DFT (LDA) predicts that trigonal SrAg₂Te₂ (P-3m1, #164) has a mean atomic volume of 26.9 A^3/atom.
DFT-PBEsol predicts that Sc3Al3PNO6 (Cm) has a mean atomic volume of 11.8 A^3/atom.
r2SCAN+SOC gives tetragonal HfCuSn (P4/nmm, #129) a mean atomic volume of 18.6 A^3/atom.
SevenNet-0 (machine-learned potential) gives orthorhombic MgCuO₂ (Cmme, #67) (ε_[010] = -3%, uniaxial) a mean atomic volume of 9.7 A^3/atom.
DFT (LDA) predicts that cubic Ta₂WIr (Fm-3m, #225) has a mean atomic volume of 15.8 A^3/atom.
DFT-PBEsol predicts that monoclinic InGa₂NSb₂ (Cm, #8) has a mean atomic volume of 23.0 A^3/atom.
r2SCAN+D4 gives In3Al2Sb5 (I-4m2) a mean atomic volume of 32.4 A^3/atom.
DFT-HSE06 gives tetragonal Ti₂CoGa₃ (P4/mmm, #123) a mean atomic volume of 14.5 A^3/atom.
DFT-PBEsol gives cubic Cr₃PtN (Pm-3m, #221) (remark: not the ground state; doubtful) a mean atomic volume of 10.9 A^3/atom.
r2SCAN+D3(BJ) gives monoclinic CuAlTe₂ (Pm, #6) (at p = 1 GPa) a mean atomic volume of 25.2 A^3/atom.
TM gives trigonal Cd₄Hg₂STe₅ (P3m1, #156) (biaxial ε_∥ = -1%, (0001) plane) a mean atomic volume of 32.6 A^3/atom.
r2SCAN+D4+SOC predicts that triclinic Mg₅HgS₂Se₂Te₂ (P1, #1) has a mean atomic volume of 27.4 A^3/atom.
DFT-r2SCAN gives Ca2FeO3 (P-3m1) a mean atomic volume of 12.3 A^3/atom.
rev-vdW-DF2 predicts that HfZrS4 (P-3m1) has a mean atomic volume of 22.4 A^3/atom.
PET-MAD-S 1.6 (machine-learned potential) gives monoclinic LiO (C2/m, #12) (at p = 3 GPa) a mean atomic volume of 8.4 A^3/atom. As measured, LiO (P63/mmc) at ambient pressure has a volume of 8.37 Å³/atom (diffraction).
DFT (LDA) gives orthorhombic Zr₂PdSi₂ (Immm, #71) a mean atomic volume of 16.3 A^3/atom.
SCAN predicts that tetragonal InSn (P4/mmm, #123) has a mean atomic volume of 27.0 A^3/atom.
DFT-PBEsol gives rhombohedral ordered In₀.₆₂₅Al₀.₃₇₅Sb (R3m, #160) a mean atomic volume of 32.5 A^3/atom.
OFR2 gives SrAuZnSi2 (F222) a mean atomic volume of 18.9 A^3/atom.
vdW-DF predicts that tetragonal Au₄SnSb (P4mm, #99) has a mean atomic volume of 22.9 A^3/atom.
PET-OMAD-S (machine-learned potential) gives orthorhombic K₂AuSb (Cmcm, #63) a mean atomic volume of 32.6 A^3/atom.
DFT-r2SCAN gives orthorhombic Mg₂AlNO₂ (Cmc2₁, #36) a mean atomic volume of 11.4 A^3/atom.
r2SCAN+rVV10 predicts that KAlS2 (I-42d) has a mean atomic volume of 24.5 A^3/atom.
r2SCAN+SOC predicts that Mg3La (P63/mmc) has a mean atomic volume of 27.6 A^3/atom. In the lab, Mg3La (Fm-3m) shows a volume of 26.29 Å³/atom (diffraction).